Compound, Symmetry, System, Functional, Remark, Result, experimental value
HgCd₂SeTe₂, Imm2, -, r²SCAN, -, hole mass (harmonic mean over directions) 0.141 m_e, -
Mg₂Sb₂Se₃SI₂, Cm, -, LDA, -, formation energy -0.86 eV/atom, -
CrAuO₂, Cmcm, -, GGA-PBEsol, -, electron effective mass 0.96 m_e, -
Al₃NiTa₂, P6₃/mmc, P = 5 GPa, SOGGA, -, volume 14.0 Å³/atom, -
Mo₂WS₂Se₄, Cm, -, GFN1-xTB (tight binding), doubtful, electron effective mass 1.10 m_e, -
Pb₃Sn₃Si₄Ge₂, Cm, -, HSE, -, formation energy 0.22 eV/atom, -
rocksalt ZrN, Fm-3m, under biaxial strain of -3% in the (111) plane, TM, -, "density of states within about 0.2 eV of the Fermi level 0.315 states/eV per atom; mean Fermi velocity 9.988 10⁵ m/s; Drude plasma energy (mean over directions) 8.646 eV; Drude plasma energy (in the basal plane) 8.712 eV; Drude plasma energy (along c) 8.513 eV; resistivity times mean free path, ρλ (mean over directions) 6.969 10⁻¹⁶ Ω m²", "ZrN (Fm-3m): plasma energy 8.08 eV (film, Drude-Lorentz fit to a published dielectric function), plasma energy 8.07 eV (at room temperature, by spectroscopic ellipsometry, on an epitaxial film)"
Si₂CGe, Pmm2, "uniaxial strain ∥ [010]: -2.25%, transverse dimensions constant", GGA-PBEsol, "doubtful: the k-mesh, or the interpolation on it, may be too coarse", shortest distance from Ge to its first shell of neighbours 2.053 Å; longest distance from Ge to its first shell of neighbours 2.322 Å, -
MgTlF3, Pm-3m, -, GGA-PBEsol, without LO-TO splitting, highest zone-center phonon 390 cm-1, -
K2CdO2, I4/mmm, -, r²SCAN, -, theoretical band gap 2.04 eV, -
Pb2SeTe, Pmmn, -, PET-OMAD-S (machine-learned potential), -, volume 30.9 Å³/atom, -
GaSrSi, P-6m2, -, WC, -, density of states within about 0.4 eV of the Fermi level 0.372 states/eV per atom, -
InSc₃N₄, I4/mmm, P = 1.5 GPa, r²SCAN, -, volume 11.7 Å³/atom, -
ZrSrN₂, P4/nmm, -, ωB97X, -, theoretical smallest direct gap 7.011 eV, -
Al₂Ga₃In₂P₇, R3m, -, HISS, -, theoretical smallest direct gap 2.210 eV, -
PdPt₂NiV₂, Pmm2, -, OFR2, -, formation energy -0.44 eV/atom, -
AuLaSi, Pmmm, keeping the LaZnSi lattice, r²SCAN, -, resistivity at 300 K 37.7 μΩ cm, -
CaSrSe₄, P2/c, -, r²SCAN, -, hole mass (harmonic mean over directions) 0.538 m_e, -
Rb₄HCl₃, Pm-3m, -, PET-OMAD-S (machine-learned potential), -, transverse speed of sound in a polycrystal 1.780 km/s; elastic Debye temperature 182.3 K, -
SnPt₃Ti₃Si₂, Imm2, -, r²SCAN, -, hole mass (harmonic mean over directions) 0.726 m_e, -
MgIn2SeS3, P1, +3.6% uniaxial strain along [100], SevenNet-0 (machine-learned potential), -, "energy relative to the unstrained cell 2.488 meV/atom; uniaxial stress, positive in tension 0.844 GPa", -
GaKS₂, I4/mcm, -, r²SCAN, -, formation energy -1.21 eV/atom, -
PbZrCaO₅, P-1, "ε_[100] = +1.2%, uniaxial", rMS-RPBEl, -, theoretical band gap 1.79 eV, -
PbInNaO₄, I-4, -, GGA-PBEsol, -, electron effective mass 0.38 m_e, -
NbNiCu2, Pmmn, -, N12, -, volume 12.8 Å³/atom, -
SnMg₂GeN₄, Pc, -, r2SCAN+D3(BJ)-ATM, -, electron effective mass 0.22 m_e, -
Cs2PbZn2Se3S, Cm, -, GGA-PBEsol, -, volume 28.9 Å³/atom, -
Cu4Ag, C2/m, -, HSE, -, density of states within about 0.4 eV of the Fermi level 0.239 states/eV per atom; highest zone-centre vibration of the computed cell 226.4 cm⁻¹, -
NbSn₂S₃Se₃, P3m1, P = 2 GPa, optB88-vdW, -, volume 22.9 Å³/atom, -
Al₂MgS₄, R-3m, -, M05, -, theoretical band gap 4.29 eV, "Al2MgS4 (Pnma): band gap 4.33 eV (single crystal, 13 K, optical absorption)"
BeBa₃N₂S, P4/mmm, -, GGA-PBEsol, -, volume 23.5 Å³/atom, -
GaSn₂La₃, P-3m1, -, LDA, -, volume 28.3 Å³/atom, -